- ceria (CeO₂): AM05 second-order elastic constant C33 352 GPa, second-order elastic constant C44 57.1 GPa, second-order elastic constant C66 57.1 GPa; vs measured: C44 = 60 GPa (Brillouin scattering)